First-principles data

crystal & space group & case & theory & remark & result & experiment \\
\hline
ordered HgSe$_{0.75}$S$_{0.25}$ & Amm2, No. 38 & pressure: 1 GPa & Stillinger-Weber (force field) & without LO-TO splitting & highest zone-center phonon frequency 349 cm-1 & - \\
ScAl2N3 & I-4m2 & - & GGA-PBEsol & - & static dielectric constant 10 & - \\
ScInAlN3 & P3m1 & - & GGA-PBEsol & - & long-wavelength refractive index (mean over directions) 2.866; birefringence (extraordinary less ordinary index) -0.005 & - \\
Al$_4$Cu$_2$Ag & I4/mmm, No. 139 & - & MS1 & - & density of states within about 0.2 eV of the Fermi level 0.299 states/eV per atom & - \\
TiSn$_2$S$_3$Se$_3$ & P3m1, No. 156 & pressure: 2 GPa & r2SCAN+D3(BJ) & - & lattice constant a 3.635 Å; lattice constant c 17.37 Å; density 5.166 g/cm³; mean distance to the nearest neighbour 2.567 Å; mean distance from the Ti site to its 6 nearest neighbours 2.515 Å & - \\
Na$_3$Rb$_2$CsAs$_2$ & R$\bar{3}$m, No. 166 & - & revTPSS & - & formation energy -0.3 eV/atom & - \\
ScCu4Ga & F-43m & - & TM & - & volume 13 Å³/atom & - \\
Ga$_2$Co$_3$Mn & P2/m, No. 10 & - & GGA-PBEsol & - & volume 11 Å³/atom & - \\
ZnCd$_3$S$_3$Se & P3m1, No. 156 & - & Stillinger-Weber (force field) & - & volume 24 Å³/atom & - \\
Ga$_5$InSe$_5$S & Cm, No. 8 & - & rVV10 & - & lowest optical phonon at the zone centre (negative if imaginary) 50.39 cm⁻¹ & - \\
Ga$_2$Tl$_2$STe$_3$ & P3m1, No. 156 & - & rVV10 & - & elastic constant C44 6.61 GPa; Poisson's ratio (Hill average) 0.306 & - \\
ZnRh$_2$Ge & P4/mmm, No. 123 & - & MS-PBEl & - & volume 14 Å³/atom & - \\
theta-Al2O3 & C2/m & - & r²SCAN & without LO-TO splitting & highest zone-center phonon frequency 848 cm-1 & Al2O3 (corundum, R-3c): highest zone-centre phonon = 751 cm⁻¹ (ceramic, Raman backscattering) \\
CdPd$_6$Hf & P4/mmm, No. 123 & using the HfPd$_6$In cell parameters & GGA-PBEsol & - & density of states within about 0.2 eV of the Fermi level 0.751 states/eV per atom & - \\
CrAgTe4 & P2/m & - & optPBE-vdW & not the ground state & net magnetic moment 0.4 μB/atom & - \\
AgCu$_7$O$_4$ & C2/m, No. 12 & - & GGA-PBEsol & - & volume 13 Å³/atom & - \\